Calculated properties

Crystal & Symmetry & Method & Remark & Average volume per atom [Å^3/atom] & experimental value \\
\hline
orthorhombic intermetallic MnNiFe6Co6 & Amm2 & DFT-PBEsol & - & 11.0 & - \\
tetragonal intermetallic MgTi2Pt2 & P4/mbm & DFT-PBEsol & - & 16.5 & - \\
orthorhombic intermetallic CrMnFeNi5 & Immm & PET-OMat-S (machine-learned potential) & - & 11.4 & - \\
antiperovskite Ca3SnO & Pm-3m & MS1 & - & 23.0 & volume 22.59 Å³/atom (diffraction) \\
pyrochlore Lu2Ti2O7 & Fd-3m & DFT-r2SCAN & - & 11.5 & - \\
SbSeCl & C2/m & rVV10 & - & 28.0 & - \\
orthorhombic intermetallic La3Zn2CdGa9 & F222 & BEEF-vdW & - & 21.2 & - \\
triclinic In3Y3Se2S4 & P1 & DFT-r2SCAN & doubtful: this method may have relaxed the cell to another structure than the given one & 28.2 & - \\